Crystal; Space group; System; experimental value; Theory; Remark; Result
Sc2Ni3Si; P63/mmc; neutral missing scandium atom, 36-atom host supercell; -; r2SCAN; -; average DOS within approximately ±0.4 eV of the Fermi level 0.560 states/eV per atom
Zr4P3S; R-3m; niobium substituting for zirconium (next to 6 P), on 1 of 16 sublattice sites; -; HSE06; doubtful: the cells may differ in a second way, such as a distortion that only some of them made, so their differences needn't come from the stated change; average DOS within approximately ±0.4 eV of the Fermi level 0.317 states/eV per atom
FeB; Cmcm; -; FeB (Pnma): ordered moment 1.1 μB (for Fe, 4 K, magnetisation); PBEsol; -; "average DOS within approximately ±0.4 eV of the Fermi level 0.787 states/eV per atom; near-EF spin polarization -51.53 %; maximum local spin moment 1.167 μ_B"
BaPt4Ge12; Im-3; silver substituting for platinum, on 1 of 8 sublattice sites; -; optB88-vdW; -; average DOS within approximately ±0.4 eV of the Fermi level 0.471 states/eV per atom
WSnS3Se; Pmm2; gallium substituting for tin (next to 6 S), 25% Ga substitution; -; HSE06; -; average DOS within approximately ±0.4 eV of the Fermi level 0.298 states/eV per atom
Ba3ZrTa2O9; P4/mmm; neutral missing barium atom (site 1 of 2), 30-atom host supercell; -; r2SCAN-L; -; average DOS within approximately ±0.4 eV of the Fermi level 0.177 states/eV per atom
Nb2MoVS8; Pmm2; -; -; optB88-vdW; -; "average DOS within approximately ±0.4 eV of the Fermi level 0.518 states/eV per atom; near-EF spin polarization -10.07 %; maximum local spin moment 1.002 μ_B"
ordered Zr0.75Ti0.25Se0.25Te1.75; P3m1; -; -; rev-vdW-DF2; -; average DOS within approximately ±0.4 eV of the Fermi level 0.456 states/eV per atom
TiMoAlC; P63mc; neutral carbon-on-aluminum antisite defect, 32-atom host supercell; -; PBEsol; -; average DOS within approximately ±0.4 eV of the Fermi level 0.459 states/eV per atom
Mo12PtGe3; Pmmm; arsenic substituting for germanium (site 2 of 2), on 1 of 6 sublattice sites; -; r2SCAN+SOC; -; average DOS within approximately ±0.4 eV of the Fermi level 0.507 states/eV per atom
Pt3AgCu4; Pmm2; -; -; PBEsol; -; "average DOS within approximately ±0.4 eV of the Fermi level 0.537 states/eV per atom; G_Hill 54.81 GPa; E_Hill 150.6 GPa; Γ-point frequency of the computational cell's topmost phonon branch 231.2 1/cm; νH 0.374; polycrystalline longitudinal elastic wave velocity vl 4.326 km/s"
Ir2RhGa6; P-3m1; cadmium substituting for gallium (next to 4 Ir), on 1 of 24 sublattice sites; -; r2SCAN; -; average DOS within approximately ±0.4 eV of the Fermi level 0.398 states/eV per atom
ordered Hf0.5Zr1.5SnN; P3m1; -; -; r2SCAN; doubtful; average DOS within approximately ±0.4 eV of the Fermi level 0.457 states/eV per atom
Fe5CoGe6; P2/m; neutral iron-on-germanium antisite defect (next to 6 Fe), 24-atom host supercell; -; PBEsol; -; "average DOS within approximately ±0.4 eV of the Fermi level 0.795 states/eV per atom; near-EF spin polarization -48.38 %; cell spin magnetic moment 16.19 μ_B; maximum local spin moment 2.778 μ_B"
LiSrZnF6; P312; -; -; rev-vdW-DF2; -; average DOS within approximately ±0.4 eV of the Fermi level 0.636 states/eV per atom
Cd5HgO6; C2/m; gold substituting for cadmium (site 2 of 3), on 1 of 15 sublattice sites; -; r2SCAN+SOC; -; average DOS within approximately ±0.4 eV of the Fermi level 0.079 states/eV per atom
YNi2GeP; I4mm; silicon substituting for germanium, on 1 of 5 sublattice sites; -; HSE06; -; average DOS within approximately ±0.4 eV of the Fermi level 0.315 states/eV per atom
YPd3Ga4; P4/mmm; -; -; r2SCAN+SOC; -; average DOS within approximately ±0.4 eV of the Fermi level 0.454 states/eV per atom
NbCo2Cu; Fm-3m; nickel substituting for copper, on 1 of 8 sublattice sites; -; HLE17; -; average DOS within approximately ±0.4 eV of the Fermi level 0.619 states/eV per atom
Zr3V2C5; C2/m; N substituting for C (next to 3 V and 3 Zr), 1 in 15; -; OFR2; -; average DOS within approximately ±0.4 eV of the Fermi level 0.375 states/eV per atom
Mg3Sc4Rh; P4/mmm; -; -; optB86b-vdW; -; average DOS within approximately ±0.4 eV of the Fermi level 0.952 states/eV per atom
Sr2MgIn2; P4/mbm; -; -; AM05; -; average DOS within approximately ±0.4 eV of the Fermi level 0.798 states/eV per atom
Hf2TiIrO8; Cmm2; -; -; r2SCAN; -; "average DOS within approximately ±0.4 eV of the Fermi level 0.190 states/eV per atom; near-EF spin polarization -61.60 %; maximum local spin moment 0.526 μ_B"
Y2MnPt3Ga4; P-4m2; -; -; r2SCAN; -; "average DOS within approximately ±0.4 eV of the Fermi level 0.529 states/eV per atom; near-EF spin polarization -2.55 %; maximum local spin moment 3.575 μ_B"
WPt2; Immm; antimony substituting for tungsten, on 1 of 9 sublattice sites; -; PBEsol; -; average DOS within approximately ±0.4 eV of the Fermi level 0.509 states/eV per atom
NiAgRuCu2Al5; Cm; -; -; optB86b-vdW; -; average DOS within approximately ±0.4 eV of the Fermi level 0.357 states/eV per atom
Pd6AuSn12; R-3; -; -; TM; doubtful; average DOS within approximately ±0.4 eV of the Fermi level 0.485 states/eV per atom
Zr2PtNiGe4; Pm; neutral missing platinum atom, 32-atom host supercell; -; LDA; doubtful: the cell, or its vacuum, may be too small for this result; average DOS within approximately ±0.4 eV of the Fermi level 0.575 states/eV per atom
shandite-type Pd3Tl2S2; -; neutral interstitial nitrogen, 28-atom host supercell; -; HSE12s; -; average DOS within approximately ±0.4 eV of the Fermi level 0.351 states/eV per atom
Ta4NbTe4; I4/m; -; -; HSE06; -; average DOS within approximately ±0.4 eV of the Fermi level 0.429 states/eV per atom
HfV3O8; Pmmm; iron substituting for vanadium (site 1 of 3), on 1 of 9 sublattice sites; -; HSE06; -; "average DOS within approximately ±0.4 eV of the Fermi level 0.043 states/eV per atom; near-EF spin polarization 100 %; cell spin magnetic moment 12 μ_B; maximum local spin moment 4.178 μ_B"
Cu3AsS4; P-43m; bismuth substituting for arsenic, on 1 of 4 sublattice sites; -; MN12-L; -; average DOS within approximately ±0.4 eV of the Fermi level 0.410 states/eV per atom